According to DFT-PBEsol, GeIrNiSi (No. 26) (-0.5% uniaxial strain along [010]) has an a of 3.441 Å, a b-axis length of 5.885 Å, a c-axis lattice parameter of 5.406 Å, a crystallographic density Dx of 10.67 g/cc, an average nearest-neighbor distance of 2.353 Å and a shortest Ge nearest-neighbour distance of 2.344 Å.
According to PBE+D3(BJ), BrHgI (No. 115) (on the lattice of HgClI) has a calculated Eg^dir of 0.782 eV. Experiment gives unstrained BrHgI (alloy, Cmc21) a band gap of 2.7 eV (approximate absorption edge from UV-vis diffuse reflectance).
According to r2SCAN+rVV10, Br2HfP2Sn (No. 6) has a calculated VBM–CBM gap of 0.00 eV.
According to DFT-PBEsol, MgGeN2 (P3m1) has a second-order elastic constant C33 of 275.7 GPa and a second-order elastic constant C44 of 53.93 GPa.
According to DFT (LDA), CoPd2Si6 (No. 71) (on the lattice of CoNi2Si6) has a density of states at the Fermi level of 0.119 states/eV per atom.
According to PET-MAD-S 1.6 (machine-learned potential), NiAs-type CuSn (+1% uniaxial strain along [0001]) (remark: without LO-TO splitting) has a highest optical phonon frequency at Γ of 213 cm^-1.
At the DFT (LDA) level, Li3Ti2Zn3 (No. 99) (on the lattice of Li3Mn2Zn3) shows a DOS within ~0.2 eV of EF of 1.051 states/eV per atom and a largest local spin magnetic moment μ_spin of 0.001 μ_B.
According to DFT-PBEsol, IrRuSi4 (No. 123) (on the lattice of RuCoSi4) has an average nearest-neighbor distance of 2.361 Å and a mean distance between the iridium site and the 8 closest atoms of 2.383 Å.